Calculated properties

monoclinic ZrTi2N3 (No. 12)
functional: PET-OMat-S (machine-learned potential)
G_VRH: 138.6 GPa
isotropic Young's modulus in the Voigt–Reuss–Hill (VRH) scheme: 351.1 GPa
ν (Hill average): 0.266
aggregate compressional wave velocity VP: 8.509 km/s
polycrystalline transverse sound velocity: 4.802 km/s
θD^el: 725.3 K

trigonal SnGe2SeTe2 (No. 156)
functional: PET-OMat-S (machine-learned potential)
G_VRH: 17.23 GPa
isotropic Young's modulus in the Voigt–Reuss–Hill (VRH) scheme: 43.26 GPa
elastic constant C11: 66.60 GPa
elastic constant C12: 20.09 GPa
elastic constant C13: 20.15 GPa
elastic constant C33: 30.64 GPa

monoclinic Sb4SeTe5 (No. 8)
functional: PET-OMat-S (machine-learned potential)
G_VRH: 8.04 GPa
isotropic Young's modulus in the Voigt–Reuss–Hill (VRH) scheme: 19.98 GPa

triclinic HfZrBr2Cl6 (No. 1)
functional: MACE-MPA-0+D3(BJ) (machine-learned potential)
G_VRH: 7.34 GPa
isotropic Young's modulus in the Voigt–Reuss–Hill (VRH) scheme: 18.55 GPa
maximum zone-centre phonon frequency ω_max of the modelled cell: 381.3 cm^-1
formation energy referenced to the P2 phases of HfZrCl8 and HfZrBr8: -0.707 meV/atom
ν (Hill average): 0.265

tetragonal Si3Ge (No. 115)
functional: r2SCAN
G_VRH: 65.43 GPa
isotropic Young's modulus in the Voigt–Reuss–Hill (VRH) scheme: 158.2 GPa
alloy formation energy referenced to the Fd-3m phases of silicon and germanium: 12.39 meV/atom
ν (Hill average): 0.209
aggregate compressional wave velocity VP: 7.542 km/s
polycrystalline transverse sound velocity: 4.574 km/s

monoclinic V2SbTeS (No. 11)
functional: SevenNet-l3i5 (machine-learned potential)
G_VRH: 28.32 GPa
isotropic Young's modulus in the Voigt–Reuss–Hill (VRH) scheme: 71.15 GPa

cubic CsRb3F4 (No. 221)
functional: PET-MAD-S 1.6 (machine-learned potential)
G_VRH: 13.03 GPa
isotropic Young's modulus in the Voigt–Reuss–Hill (VRH) scheme: 33.77 GPa
maximum zone-centre phonon frequency ω_max of the modelled cell: 199.5 cm^-1
formation energy referenced to the Fm-3m phases of RbF and CsF: 15.89 meV/atom
ν (Hill average): 0.295
aggregate compressional wave velocity VP: 3.316 km/s

ZnCdO2 (P4/mmm)
functional: r2SCAN
G_VRH: 60.39 GPa
isotropic Young's modulus in the Voigt–Reuss–Hill (VRH) scheme: 161.5 GPa
formation energy referenced to the Fm-3m phases of CdO and ZnO: 116.7 meV/atom
ν (Hill average): 0.337
aggregate compressional wave velocity VP: 5.712 km/s
polycrystalline transverse sound velocity: 2.832 km/s

cubic AgTe3 (No. 229)
functional: MACE-MPA-0 (machine-learned potential)
G_VRH: 19.41 GPa
isotropic Young's modulus in the Voigt–Reuss–Hill (VRH) scheme: 51.21 GPa
elastic constant C11: 101.3 GPa
elastic constant C12: 20.14 GPa
elastic constant C44: 11.25 GPa
ν (Hill average): 0.319

monoclinic Sc3In2N5 (No. 12)
functional: PET-MAD-S 1.6 (machine-learned potential)
G_VRH: 124.8 GPa
isotropic Young's modulus in the Voigt–Reuss–Hill (VRH) scheme: 307.4 GPa

Li3Cl2Br (I4/mmm)
functional: r2SCAN+D3(BJ)
G_VRH: 24.37 GPa
isotropic Young's modulus in the Voigt–Reuss–Hill (VRH) scheme: 59.31 GPa
elastic constant C11: 68.30 GPa
elastic constant C12: 16.73 GPa
elastic constant C13: 19.65 GPa
elastic constant C33: 65.50 GPa

VSiC2 (P3m1)
functional: SevenNet-0 (machine-learned potential)
G_VRH: 53.42 GPa
isotropic Young's modulus in the Voigt–Reuss–Hill (VRH) scheme: 146.7 GPa
elastic constant C11: 273.1 GPa
elastic constant C12: 144.6 GPa
elastic constant C13: 152.4 GPa
elastic constant C33: 298.3 GPa

orthorhombic Ni3PtPd2Au2 (No. 42)
functional: MACE-MPA-0 (machine-learned potential)
G_VRH: 47.71 GPa
isotropic Young's modulus in the Voigt–Reuss–Hill (VRH) scheme: 130.0 GPa
maximum zone-centre phonon frequency ω_max of the modelled cell: 216.4 cm^-1
formation energy referenced to the Pmm2 phases of Pt2PdAu and Ni2PdAu: -19.17 meV/atom

orthorhombic Ta2W3Mo (No. 35)
functional: EAM (force field)
G_VRH: 112.8 GPa
isotropic Young's modulus in the Voigt–Reuss–Hill (VRH) scheme: 295.4 GPa
ν (Hill average): 0.310
aggregate compressional wave velocity VP: 4.908 km/s
polycrystalline transverse sound velocity: 2.577 km/s
θD^el: 337.4 K

Ge2SnSi3N8 (Pm)
functional: SevenNet-l3i5+D3(BJ) (machine-learned potential)
G_VRH: 72.90 GPa
isotropic Young's modulus in the Voigt–Reuss–Hill (VRH) scheme: 185.5 GPa
maximum zone-centre phonon frequency ω_max of the modelled cell: 983.4 cm^-1
formation energy referenced to the Pm phases of GeSi2N4 and GeSn2N4: 90.27 meV/atom

orthorhombic hafnium germanate (No. 65)
functional: MACE-MPA-0+D3(BJ) (machine-learned potential)
G_VRH: 105.4 GPa
isotropic Young's modulus in the Voigt–Reuss–Hill (VRH) scheme: 269.4 GPa
ν (Hill average): 0.278
aggregate compressional wave velocity VP: 6.583 km/s
polycrystalline transverse sound velocity: 3.649 km/s
θD^el: 543.8 K

orthorhombic FeCoNi (No. 44)
functional: PET-OMat-S (machine-learned potential)
G_VRH: 109.4 GPa
isotropic Young's modulus in the Voigt–Reuss–Hill (VRH) scheme: 205.6 GPa
experiment: FeCoNi (alloy, Fm-3m): shear modulus 65 GPa (isotropic average from single-crystal sound velocities); FeCoNi (Fm-3m): Young's modulus 162 GPa (polycrystal)

monoclinic CuGaW2O8 (No. 3)
functional: PBEsol
G_VRH: 65.30 GPa
isotropic Young's modulus in the Voigt–Reuss–Hill (VRH) scheme: 174.1 GPa
ν (Hill average): 0.333

hexagonal Ti3Co3Si2Ge (No. 174)
functional: PET-OMat-S (machine-learned potential)
G_VRH: 87.89 GPa
isotropic Young's modulus in the Voigt–Reuss–Hill (VRH) scheme: 225.5 GPa
maximum zone-centre phonon frequency ω_max of the modelled cell: 408.1 cm^-1
formation energy referenced to the P31m phases of TiCoGe and TiCoSi: -6.970 meV/atom
ν (Hill average): 0.283
aggregate compressional wave velocity VP: 6.806 km/s

trigonal Ba2CoCuO6 (No. 164)
functional: SevenNet-0 (machine-learned potential)
G_VRH: 20.78 GPa
isotropic Young's modulus in the Voigt–Reuss–Hill (VRH) scheme: 56.67 GPa
maximum zone-centre phonon frequency ω_max of the modelled cell: 549.9 cm^-1
ν (Hill average): 0.363
aggregate compressional wave velocity VP: 4.066 km/s
polycrystalline transverse sound velocity: 1.884 km/s

rhombohedral ScFeO3 (No. 155)
functional: MACE-MPA-0 (machine-learned potential)
remark: not the ground state
G_VRH: 68.27 GPa
isotropic Young's modulus in the Voigt–Reuss–Hill (VRH) scheme: 180.9 GPa
elastic constant C11: 285.1 GPa
elastic constant C12: 145.2 GPa
elastic constant C13: 116.6 GPa
elastic constant C33: 238.8 GPa

LaScNb2O8 (Cm)
functional: SevenNet-l3i5 (machine-learned potential)
G_VRH: 43.81 GPa
isotropic Young's modulus in the Voigt–Reuss–Hill (VRH) scheme: 111.0 GPa
maximum zone-centre phonon frequency ω_max of the modelled cell: 883.5 cm^-1
ν (Hill average): 0.267
aggregate compressional wave velocity VP: 5.316 km/s
polycrystalline transverse sound velocity: 2.997 km/s

monoclinic Ta2Nb4N3 (No. 12)
functional: PET-MAD-S 1.6 (machine-learned potential)
G_VRH: 94.13 GPa
isotropic Young's modulus in the Voigt–Reuss–Hill (VRH) scheme: 247.7 GPa
maximum zone-centre phonon frequency ω_max of the modelled cell: 588.6 cm^-1
formation energy referenced to the P-31m phases of Nb2N and Ta2N: -10.07 meV/atom

orthorhombic ZrTiAl2Sb2 (No. 22)
functional: SevenNet-l3i5 (machine-learned potential)
G_VRH: 40.52 GPa
isotropic Young's modulus in the Voigt–Reuss–Hill (VRH) scheme: 108.9 GPa
ν (Hill average): 0.344